Calculated properties

## SrGa2Te4 [Cccm]
a fit to the RPA's screening (on r2SCAN's bands) results
range-separation parameter μ: 1.15 Å⁻¹

## ordered CdTe₀.₇₅Se₀.₂₅ [Pmm2, orthorhombic], temperature: 300
HSE06 results
BTE-predicted c-direction phonon thermal conductivity κph at 300 K in HSE06: 5.16 W/m-K

## 1T-TiS2 [P-3m1]
HSE06 with spin-orbit coupling results
E_inv (HSE06, negative for inverted bands): 1.07 eV
HSE06 band gap including spin–orbit coupling: 0.44 eV
topological gap (HSE06): 0.00 eV

## NiCr₂Te₄ [Fd3̄m, cubic]
r²SCAN results
computed energy band gap: 0.00 eV

## BaSrMgTeO6 [P4/nmm], wavelength: 213, thickness: 1200, diameter: 40, bias: 3, gap: HSE06, bands: semilocal
HSE06, with r2SCAN's spin-orbit correction results
computed absorber energy bandgap (Eg) in the photodiode: 4.35 eV

## SrBi2O6 [P-31m]
phonons at Γ and the response to a field (r2SCAN+rVV10) results
total (electronic + ionic) dielectric constant passed to AMSET: 10.7
effective polar phonon frequency in energy units: 46 meV

## Lu4Zr3O12 [P-1]
r²SCAN results
electronic dielectric permittivity εel (r2SCAN meta-GGA): 4.30

## Sc₂BiSe [R3̄m, rhombohedral]
r2SCAN+rVV10, from the optical spectrum results
Drude plasma energy ħω_p: 3.70 eV

## Sc₅Si₃ [P6₃/mcm, hexagonal]
r²SCAN results
net magnetization: 0.00 μB per atom

## Y₃InS₆ [R3, rhombohedral]
r²SCAN results
computed energy band gap: 2.31 eV

## ZnAl₂GeN₄ [Pmn2₁, orthorhombic], start: r²SCAN, carriers: holes
G0W0 from r2SCAN results
minimum directional hole effective mass (G₀W₀): 0.98 m₀
maximum directional hole effective mass (G₀W₀): 6.63 m₀
assured hole DOS mass mdh from single-shot GW: 3.18 m₀
p-type Fermi surface complexity factor Nv*K* from G0W0: 2.5
assured hole Fermi-surface complexity factor Nv*K* at the G₀W₀ level: 2.5

## Sb₃Te₂Se₂ [C2/m, monoclinic]
r2SCAN+rVV10 results
density: 6.05 g cm⁻³
E_compound − E_competing phases: 80 meV atom⁻¹
crystal binding energy relative to isolated atoms: 2.81 eV per atom
DOS at the Fermi level: 0.39 per eV per atom

## Bi₄In₂S₉ [P3̄c1, trigonal]
strained cells' levels (r2SCAN, without spin-orbit coupling) results
valence-band deformation potential: 1.9 eV

## α-LiFePO₄
r2SCAN+U results
maximum on-site magnetic moment: 3.46 μB
saturation magnetization: 0.00 T
FM stabilisation energy against the most favourable competing order: -13 meV per magnetic atom
measured: ordered moment = 3.93 μB (olivine, single crystal, for Fe, 10 K, single-crystal neutron diffraction), saturation moment per atom = 0.6286 μB (orthorhombic olivine, single crystal, in a saturating field, 5 K, pulsed-field magnetization)

## Zr₃NbC₄ [Cmmm, orthorhombic]
r²SCAN results
B0: 251 GPa

## Mg₃PtAl₃Ge₂ [P6̄2m, hexagonal]
PBEsol results
net magnetization: 0.00 μB per atom

## Li2Cu7Zn3 [Fmmm]
r²SCAN results
density: 7.52 g cm⁻³
E_compound − E_competing phases: 14 meV atom⁻¹
crystal binding energy relative to isolated atoms: 2.99 eV per atom
DOS at the Fermi level: 0.27 per eV per atom

## Bi2OS2 [C2/m]
AMSET without the carriers' screening of phonons (r2SCAN's bands fitted to HSE06's, with spin-orbit coupling) results
μn at 600 K from AMSET: 11 cm²/(V s)
AMSET-calculated power factor (PF) at 600 K, maximised over electron concentration: 8.4 μW/(cm K²)
n-type Seebeck coefficient S (10¹⁹ cm⁻³, 600 K, AMSET): -385 μV K⁻¹
peak n-type ZT at 600 K with an assumed lattice thermal conductivity: 0.35
AMSET electron mobility along the second-best axis at 600 K: 4 cm²/(V s)
electron POP scattering rate at 600 K (undoped crystal): 281.7 per ps

## ilmenite-type ZnTiO₃ [R3̄, rhombohedral], gap: HSE06, wavelength: 589, thickness: 500
r2SCAN with independent particles and HSE06's gap, at long wavelengths results
long-wavelength refractive index (IPA): 2.192
IPA birefringence Δn(0) in the static limit: 0.146

## Ag2BeSnS4 [I-42m], (110) surface
r2SCAN+rVV10 results
surface energy σ: 0.60 J/m2

## SrGa₂As₂ [P2₁/c, monoclinic]
r2SCAN+rVV10 results
net magnetization: 0.00 μB per atom

## Cu₂MgSiSe₄ [Pmn2₁, orthorhombic]
HSEsol results
net magnetization: 0.00 μB per atom

## (201) ScZr₂Ga₂ surface [P4/mbm, tetragonal]
r²SCAN results
surface energy σ: 1.70 J/m2

## Sr3Nb2O7 [I4/mmm]
r²SCAN results
formation energy: -3.07 eV per atom

## Cu2ZnSiTeS3 [P1]
r²SCAN results
electronic dielectric permittivity εel (r2SCAN meta-GGA): 7.79

## Hf3O [R-3c], (0001) surface
PBEsol results
surface energy σ: 2.03 J/m2

## BiAl(BO₃)₂ [R3̄, rhombohedral]
PBE0 results
computed direct gap Eg^dir: 6.53 eV
density: 5.77 g cm⁻³
E_compound − E_competing phases: 22 meV atom⁻¹

## inverse trirutile Cr₂TeO₆
r2SCAN+U results
computed direct gap Eg^dir: 2.15 eV

## La₃Pd₇Ge₄ [Immm, orthorhombic]
r²SCAN results
elastic shear modulus: 38 GPa
Young's modulus E: 101 GPa

## Ca₃GeO₅ [P6₃mc, hexagonal]
r²SCAN results
net magnetization: 0.00 μB per atom

## Bi₂In₂Se₅ [R3m, rhombohedral]
HSE06 results
computed energy band gap: 0.77 eV

## Ca₂CuCoN₂ [Pmmm, orthorhombic]
Boltzmann equation in r2SCAN results
wave-like tunneling fraction of the lattice thermal conductivity at 300 K calculated with r2SCAN: 1.55 %
mean relative phonon linewidth at 300 K (r2SCAN): 1.1 %